- Ta5NbN6 [Imm2], +0.8% (001) biaxial strain: PET-OMat-S (machine-learned potential) volume per atom 11.7 Å3/atom
- zinc-blende indium nitride, ε_biax = -3% in the (001) plane, all other strains zero: GFN1-xTB (tight binding) energy difference ΔE with respect to the unstrained lattice 17.94 meV per atom, mean biaxial stress (tension positive) -5.895 GPa
- aluminum nitride [P-6m2]: r²SCAN+D3(BJ) volume per atom 8.7 Å3/atom [measured: AlN (P63mc): volume 10.43 Å³/atom (diffraction)]
- ZnSnSe2 [P-6m2]: HSE06@PBE computed minimum direct energy gap 0.975 eV
- Ba2SrTi3O9 [Pmm2]: GGA-PBE cell parameter a 3.969 angstrom, b 11.91 angstrom, length of lattice vector c 4.146 angstrom, mass per unit volume 5.508 g/cm^3
- selenium [P3121]: PBE+D3(BJ) volume per atom 24.4 Å3/atom [measured: volume 27.10 Å³/atom (diffraction)]
- ε-molybdenum trioxide: r²SCAN+rVV10 lowest zone-center optical phonon frequency (negative if imaginary) 99.18 cm^-1
- ScMnCo [Amm2]: r²SCAN+rVV10 N(E) within ~0.4 eV of EF 0.823 states/eV per atom, spin polarization near the Fermi level -12.26 %, maximum local spin moment 2.930 Bohr magnetons
- Hf2N [P42/mnm], +1.2% biaxial strain in the (001) plane: SevenNet-l3i5 (machine-learned potential) energy difference ΔE with respect to the unstrained lattice 3.824 meV per atom, mean biaxial stress (tension positive) 3.264 GPa
- ordered Mg0.25Zn0.75Se [Cm]: PBE+D3(BJ) hole effective mass mh* harmonically averaged over directions 0.327 m_e
- InAlP2 [P-4m2], -0.5% biaxial strain in the (001) plane: GW (G0W0@PBE) computed minimum direct energy gap 2.439 eV [measured: Al0.5In0.5P (alloy, F-43m): smallest direct gap 2.69 eV (film, 5 K)]
- hexagonal cadmium telluride: LDA lowest zone-center optical phonon frequency (negative if imaginary) 27.64 cm^-1